Computed values

When spinel Co2O4Zn is calculated with r²SCANh (remark: without LO-TO splitting), the highest Γ-point phonon frequency is 748 cm^-1. Experimentally, Co2O4Zn (spinel, Fd-3m) has a highest zone-centre phonon of 686.31 cm⁻¹ (A1g, Raman-active modes only, cation-disordered electrodeposited film).
We ran hybrid DFT (HSE06) on CuLaOTe (P4/nmm) and found that its unit-cell parameter a is 4.174 Å and its c is 9.430 Å. Measurements on it find a = 4.181, c = 9.344 Å.
When CsCl-type NiTi is calculated with DFT (LDA), the isotropic shear modulus is 24.6 GPa, the orientation-averaged Young's modulus is 70.8 GPa, the aggregate Poisson's ratio is 0.438, the second-order elastic constant C11 is 201 GPa, the second-order elastic constant C12 is 186 GPa and the second-order elastic constant C13 is 186 GPa. Experiment gives it a Young's modulus of 83 GPa (austenite, approximate value), a Poisson's ratio of 0.33 (austenite, typical value for wire), a C11 of 180 GPa (B2) and a C12 of 150 GPa (B2). Experiment gives NiTi (phase not stated) a shear modulus of 27 GPa (parent (austenite) phase).
We ran G0W0 from HSE06 on Li2MoO6Te (P21/c) (on the r2SCAN structure) and found that its theoretical min. direct gap is 5.63 eV.
We ran G0W0 from r²SCAN, plus r²SCAN's shift by spin-orbit coupling on Ag4O7V2 (Pbca) (on the r2SCAN structure) and found that its theoretical min. direct gap is 2.73 eV.
When chalcopyrite CuFeS2 is calculated with BEEF-vdW (remark: in its own antiferromagnetic order), the total magnetic moment per atom is 0.00 μ_B/atom.
We ran revPBE on otavite (CCdO3) and found that its ΔE_f is -1.24 eV/atom. As measured, CCdO3 (R-3c) has a formation enthalpy of -750.6 kJ/mol, or -1.556 eV/atom (otavite, 298 K).
We ran optB86b-vdW on InN and found that its isotropic shear modulus is 52.1 GPa, its orientation-averaged Young's modulus is 138 GPa, its aggregate Poisson's ratio is 0.322, its second-order elastic constant C11 is 205 GPa, its second-order elastic constant C12 is 101 GPa and its second-order elastic constant C13 is 83.2 GPa. In experiments on InN (P63mc), the C12 is 104 GPa (298 K). In experiments on InN (P63mc), the C11 is 225 GPa (film, grazing-incidence inelastic x-ray scattering) and the C13 is 108 GPa (film, grazing-incidence inelastic x-ray scattering).
We ran optB86b-vdW on PdTe2 (P-3m1) and found that its unit-cell parameter a is 4.073 Å and its c is 5.148 Å. Experimentally, PdTe2 (P-3m1) has a = 4.037, c = 5.132 Å (merenskyite).
When Cs2Hg6S7 (P42nm) is calculated with DFT (r2SCAN), the ΔE_f is -0.53 eV/atom.
When Fe2BP3O12 (P63/m) is calculated with rVV10, the unit-cell parameter a is 8.068 Å and the c is 7.504 Å. When it is measured, a = 8.031, c = 7.409 Å (293 K, diffraction).
When Ta3N5 (Cmcm) is calculated with HSEsol, the unit-cell parameter a is 3.851 Å, the lattice parameter b is 10.191 Å and the c is 10.214 Å. In experiments on Ta3N5 (Cmcm), a = 3.886, b = 10.212, c = 10.262 Å (diffraction, on the paper's own axes).
We ran PET-OMat (a learned potential that was trained on PBE), at its own relaxed structure and not DFT's on Lu5Sn3 (P63/mcm) and found that its average volume per atom is 26.5 A^3/atom.
We ran RPBE on K2NiF4-type O4RuSr2 and found that its average volume per atom is 14.3 A^3/atom. Measurements on O4RuSr2 (I4/mmm) find a volume of 13.63 Å³/atom (295 K, diffraction).
When Cs2MgSe8Sn3 (P212121) (on the r2SCAN+rVV10 structure) is calculated with r²SCAN+rVV10 with independent particles and HSE06's gap, where absorption reaches 1 per μm, the theoretical optical bandgap is 2.25 eV. When it is measured, the band gap is 1.92 eV (orthorhombic).
When γ-N4Si3 (Fd-3m) (on the r2SCAN structure) is calculated with QSGW, the theoretical energy band gap is 6.31 eV. When N4Si3 (Fd-3m) is measured, the band gap is 4.85 eV (powder, soft X-ray emission and absorption).
We ran HSEsol on bertrandite (Be4H2O9Si2) and found that its theoretical min. direct gap is 7.94 eV.
We ran B3LYP on Fe4O5 (Cmcm) and found that its Fe spin magnetic moment m_s is 3.86 μ_B and its O spin magnetic moment m_s is 0.21 μ_B.
We ran DFT (PBE) on C15 V2Zr and found that its total magnetic moment per atom is 0.00 μ_B/atom.
We ran BLYP on Nd2O7Zr2 (Fd-3m) and found that its longitudinal velocity of sound is 6.65 km s⁻¹, its shear wave velocity is 3.75 km s⁻¹ and its Debye temperature θ_D is 508 K. As measured, it has a Debye temperature of 514 K (pyrochlore, powder, calorimetric, heat capacity).
We ran DFT (LDA) on L12 IrMn3 and found that its ΔE_f is -0.07 eV/atom.
When cubic FeO4V2 is calculated with hybrid DFT (HSE06), the total magnetic moment per atom is 1.14 μ_B/atom. When FeO4V2 (Fd-3m) is measured, the saturation moment per atom is 0.151 μB (spinel, 4 K).
We ran BEEF-vdW on gamma′-Ni3Al (Pm-3m) and found that its average volume per atom is 11.5 A^3/atom.
When CuAl2O4 (Fd-3m) is calculated with DFT (PBEsol), the Cu spin magnetic moment m_s is 0.62 μ_B.
We ran r²SCAN+D3 on ErFeO3 (Pnma) (remark: 4f levels left out) and found that its theoretical energy band gap is 1.63 eV. Measurements on ErFeO3 (Pnma) find a band gap of 2.1 eV (nanostructure).
When CGeV2 (P63/mmc) is calculated with optB88-vdW, the isotropic shear modulus is 99.2 GPa, the orientation-averaged Young's modulus is 251 GPa, the aggregate Poisson's ratio is 0.268, the second-order elastic constant C11 is 284 GPa, the second-order elastic constant C12 is 123 GPa and the second-order elastic constant C13 is 134 GPa.
When 1T-NiTe2 (P-3m1) is calculated with revPBE+D3 (remark: D3 may have made this false), the ΔE_f is -0.28 eV/atom. Experimentally, NiTe2 (P-3m1) has a formation enthalpy of -21 kcal/mol (298 K).
We ran BEEF-vdW, with its ensemble's spread on bunsenite (NiO) and found that its ΔE_f is -0.68 eV/atom. When it is measured, the formation enthalpy is -244 kJ/mol (298 K).
When Heusler Rh2MnSn (Fm-3m) is calculated with revPBE+D3, the average volume per atom is 14.8 A^3/atom. As measured, it has a volume of 15.20 Å³/atom (diffraction).
When Cs2HgSe2 (Pbam) is calculated with rev-vdW-DF2, the unit-cell parameter a is 8.257 Å, the lattice parameter b is 10.295 Å and the c is 4.755 Å. Experiment gives Cs2HgSe2 (Pbam) a = 8.185, b = 10.33, c = 4.711 Å (100 K, diffraction, on the paper's own axes).
We ran HSE06+D3 on In6S7 (P21/m) and found that its theoretical min. direct gap is 0.63 eV. Experiment gives it a band gap of 0.93 eV (optical band-edge spectroscopy).
When Br2LaS2Sb (P21/c) is calculated with HSEsol, the theoretical min. direct gap is 3.02 eV.